DFT results

Crystal; Symmetry; Case; Method; Computed VBM–CBM gap [eV]; experiment
tetragonal In5 P2 Sb3; I-4m2, no. 119; -; HSE06; 0.34; -
hexagonal Ge1 La1 Pt1; P63/mmc, no. 194; -; LDA; 0.00; Ge1 La1 Pt1 (I41md): band gap 0 eV (a metal, no gap)
tetragonal Ge1 P1 V1; I4mm, no. 107; -; HSE06; 0.00; -
SO2; Aea2; at 2 GPa; HSE06+D3; 4.09; -
orthorhombic Ge1 Ni1 Pt1 Si1; Pmm2, no. 25; at 5 GPa; HSE06; 0.00; -
CaNbP2; R-3m; -; HSE06; 0.00; -
tetragonal C1 Hf4 N2; I4/mmm, no. 139; -; HSE06; 0.00; -
tetragonal In1 O4 V1; I41/a, no. 88; in the ScVO4 lattice; HSE06; 3.32; -